DFT results

Q: What does DFT-r2SCAN give for the (11-20) surface of ScCdInO4 (R3m) (5.1 Å film)?
A: The electron affinity is 3.7 eV.

Task: estimate the DFT-r2SCAN result for the (11-20) facet of Be3CdS3Se (R3m, #160) (7.2 Å thick).
Answer: electron affinity 3.2 eV

Task: estimate the PBEsol+D3(BJ) result for the (11-20) facet of BaHgO2 (R-3m, #166) (6.3 Å thick).
Answer: electron affinity 1.4 eV

Task: estimate the DFT (LDA) result for the (11-20) surface of BeZnO2 (P3m1) (7.4 Å film).
Answer: electron affinity 3.5 eV

Q: What does DFT (LDA) give for a sheet of 2H-WS2 (P63/mmc) (4 layers)?
A: The electron affinity is 4.4 eV.
When WS2 (R3m) is measured, the electron affinity is 3.62 eV (film, 1 layer, inverse photoemission with UPS).

Task: estimate the HSE06@PBE result for a two-dimensional crystal of antimony(III) selenide (Pnma, #62) (1 monolayer).
Answer: electron affinity 4.1 eV
As measured, Sb2Se3 (Pnma) has an electron affinity of 4.15 eV.

Task: estimate the DFT (LDA) result for the (1 0 0) facet of BAl2As2Sb (Imm2, #44) (7.8 Å thick).
Answer: electron affinity 4.6 eV

Task: estimate the HSE06@PBE result for a two-dimensional crystal of WTeSe (C2/m, #12) (2-layer slab).
Answer: electron affinity 3.3 eV

Task: estimate the DFT-PBEsol result for the (0 1 0) facet of scandium orthotantalate (P-1, #2) (15.3 Å thick).
Answer: electron affinity 1.1 eV

Task: estimate the DFT-PBEsol result for the (1 0 0) facet of magnesium metasilicate (C2/m, #12) (10.3 Å thick).
Answer: electron affinity 3.3 eV

Q: What does DFT-PBEsol give for the (1 1 0) facet of Sc4AlN5 (I4/m, #87) (9.8 Å thick)?
A: The electron affinity is 2.9 eV.

Q: What does PBE+D3 give for a two-dimensional crystal of MgSbSe3?
A: The electron affinity is 4.9 eV.